First-principles data

La3InTe6 (space group R3m)
functional: PET-OMAD-S+D3(BJ) (machine-learned potential)
elastic constant C11: 34.86 GPa
elastic constant C12: 34.59 GPa
elastic constant C13: 33.44 GPa
elastic constant C33: 67.39 GPa
elastic constant C44: -6.28 GPa

Ca2LuSbO6 (space group C2/m)
functional: HSE06+BSE
reflectance at 589 nm: 10.57 %
refractive index at 589 nm: 1.963

Al4As3Sb (space group R3m), uniaxial strain ∥ [0001]: +1%
functional: N12
theoretical band gap: 0.6 eV

Zr3Si5C8 (space group P3m1)
functional: GGA-PBEsol
volume: 12 Å³ per atom

Ta5Nb4 (space group I4/mmm)
functional: PET-OMat-S (machine-learned potential)
bulk modulus: 178 GPa

CaSc2Ni (space group P4/mmm)
functional: MACE-MPA-0 (machine-learned potential)
remark: without LO-TO splitting
highest zone-center phonon: 208 cm⁻¹

CrTa4NbSi6 (space group P2/m)
functional: GGA-PBEsol
remark: without LO-TO splitting
highest zone-center phonon: 444 cm⁻¹

LuMn2Si2 (space group I4/mmm)
functional: r2SCAN meta-GGA
formation energy: -0.6 eV per atom

CaVS3 (space group Cmc2_1)
functional: HSE06 hybrid DFT
magnetic moment: 0.2 μB per atom

Pb4SbAsBr2 (space group I-4m2), +4.5% biaxial strain parallel to (001)
functional: MS0
theoretical band gap: 0.0 eV

HfTiVSe6 (space group P3m1)
functional: r2SCAN+D3(BJ)
magnetic moment: 0.1 μB per atom

CrCo2Ge (space group P4/mmm), +1.6% biaxial strain in the (110) plane, other dimensions held
functional: OFR2
density of states within about 0.2 eV of the Fermi level: 0.452 states/eV per atom
mean Fermi velocity: 2.626 10⁵ m/s
spin polarisation near the Fermi level: 93.59 %
largest spin moment on one atom: 2.226 μB

PdSe2 (palladium diselenide) (space group P6_3/mmc)
functional: HSE12
remark: doubtful: it includes the strain energy of another functional's geometry
energy relative to the octahedral (1T) structure: 296.9 meV/atom

CHN5O3 (space group Cc)
functional: HSE06+D3
theoretical smallest direct gap: 4.885 eV

AgCo3Al4 (space group P4/mmm)
functional: GGA-PBEsol
lowest optical phonon at the zone centre (negative if imaginary): 70.70 cm⁻¹

In8As7Sb (space group P-4m2)
functional: HSE06 hybrid DFT
formation energy: -0.3 eV per atom

Sr3Al2Sn4 (space group C2/m)
functional: PET-OMat-S (machine-learned potential)
shear modulus (Hill average): 15.73 GPa
Young's modulus (Hill average): 40.87 GPa
Poisson's ratio (Hill average): 0.299
longitudinal speed of sound in a polycrystal: 3.365 km/s
transverse speed of sound in a polycrystal: 1.800 km/s
elastic Debye temperature: 192.4 K

Pb3As2O8 (space group C2/m)
functional: TM
remark: doubtful
hole mass (harmonic mean over directions): 1.818 m_e

Fe6NiIrAl8 (space group I4/mmm)
functional: GGA-PBEsol
remark: doubtful
magnetocrystalline anisotropy (positive for an easy axis): -0.021 meV/atom
magnetocrystalline anisotropy per volume (positive for an easy axis): -0.284 MJ/m³

CrN (space group P63mc)
functional: MACE-MPA-0 (machine-learned potential)
volume: 8 Å³ per atom
experiment: CrN (Fm-3m): volume 8.92 Å³/atom (diffraction)

GaAl6Sb4As3 (space group R3m)
functional: evGW0@r2SCAN
theoretical smallest direct gap: 1.317 eV

Sc3InAlN5 (space group R3m), P = 6 GPa
functional: GGA-PBEsol
electron effective mass: 0.44 electron masses

Li2HgSiS2Se2 (space group Fmm2)
functional: GGA-PBEsol
formation energy: -0.8 eV per atom

C14H8O2 (space group P21/c), at 1.5 GPa
functional: rev-vdW-DF2
theoretical band gap: 2.0 eV